1. CaLa3Fe2Ti2P2N6 (P4mm), double counting: fixed, bands: pbesol, kelvin: 600: PBEsol+DMFT at 600 K with a fixed double counting magnetic-ion PDOS normalized to the total DOS at the poorer DMFT gap edge (0 when the gap is absent or determined by a wide band) 0.00 %
2. La2Fe3Ga14 (#107): r²SCAN D_calc 6.88 g/cc, E_compound − E_competing phases 4 meV/atom, cohesive energy Ec 3.59 eV/atom, D(EF) 0.32 per eV per atom
3. Ba2ZnMoO6 (R-3m): r²SCAN D_calc 6.39 g/cc, E_compound − E_competing phases 31 meV/atom, cohesive energy Ec 5.38 eV/atom
4. InTiF4 (#52): r²SCAN+U volume 15.7 Å3/atom
5. TiGe2O6 (#58): r²SCAN+U K0 245 GPa
6. Y2Mn2O3S2 (I4/mmm): r²SCAN ΔHf -2.53 eV/atom
7. Tm3ScS6 (#206), start: r²SCAN: G0W0@r²SCAN (remark: 4f levels left out) minimum direct G0W0 band gap (r2SCAN starting point) 3.69 eV, G₀W₀/r²SCAN gap difference Eg(direct) − Eg(fundamental) 0.00 eV
8. V2NiCuSi2 (Pmc21): r²SCAN net spin moment 0.00 μ_B/atom
9. Mn2CoGa (#63): r²SCAN net spin moment 2.12 μ_B/atom; vs lab value: Mn2CoGa (F-43m): saturation moment per atom 0.525 μB (5 K, magnetometry)
10. Mo5N4 (#59): r²SCAN calculated band gap Eg 0.00 eV
11. Ba2SrGe2 (#127): r²SCAN D_calc 4.73 g/cc, E_compound − E_competing phases 85 meV/atom, cohesive energy Ec 3.33 eV/atom, D(EF) 0.95 per eV per atom
12. Mn3O2Te (#72): r²SCAN E_compound − E_competing phases 120 meV/atom
13. Ti2Nb7MoTe16 (#187): r²SCAN volume 26.1 Å3/atom
14. Ni3GeS5 (#14): r²SCAN+rVV10 volume 16.5 Å3/atom
15. In2N (#122): r²SCAN calculated band gap Eg 0.00 eV
16. ZnAlGeN3 (Pna21): r²SCAN ΔHf -0.76 eV/atom
17. TiTa3C (#6): PBEsol volume 14.9 Å3/atom
18. Tb2CuO4 (Cmce): the RPA on the spins' coupling (on r²SCAN+U's orbitals) energy of antiparallel relative to parallel spins in the random phase approximation -184 meV per magnetic atom, RPA superexchange coupling across one anion -46.1 meV
19. SrCuC (#2): r²SCAN ΔHf -0.06 eV/atom
20. Ba3Sn3N4 (#14): r²SCAN ΔHf -0.57 eV/atom
21. Ni2Sc5SbO12 (I212121): r²SCAN+U+rVV10 net spin moment 0.00 μ_B/atom
22. SrPtSe2 (#12): r²SCAN net spin moment 0.00 μ_B/atom
23. manganese dioxide (MnO2) (#141): r²SCAN+U D_calc 4.71 g/cc, E_compound − E_competing phases 96 meV/atom; vs lab value: MnO2 (phase not stated): density 5 g/cm³ (298 K)
24. TiTa7Fe4Ir6Sn8 (#115): r²SCAN net spin moment 0.00 μ_B/atom
25. Cu3GaIr4Os2Ta2S16 (112) (#121): r²SCAN (remark: may be polar) E_surf 0.92 J m-2
26. Zr3NbFe8 (#115), double counting: fixed, bands: r2scan, kelvin: 600: r²SCAN+DMFT at 600 K with a fixed double counting, paramagnetic band gap of the paramagnetic state from DMFT 0.0 eV, maximum instantaneous local moment along a single axis (DMFT) 1.97 μ_B
27. ScSbF6 (R-3): r²SCAN+rVV10 ΔHf -3.29 eV/atom
28. FePdPt (#65): r²SCAN volume 14.3 Å3/atom
29. BaZn4O5 (#1), spin polarisation off: r²SCAN D_calc 5.64 g/cc, cohesive energy Ec 4.03 eV/atom
30. Pd2HfTaSe6 (P-3m1): r²SCAN+rVV10 net spin moment 0.00 μ_B/atom
31. Co2PdPtGe2 (#99): r²SCAN+DMFT at 600 K with a fixed double counting, paramagnetic band gap of the paramagnetic state from DMFT 0.0 eV, maximum instantaneous local moment along a single axis (DMFT) 1.43 μ_B, largest long-time local moment (z component, paramagnetic DMFT) 0.42 μ_B
32. LuScVFe3 (R3m), (10-11) surface: r²SCAN E_surf 2.01 J m-2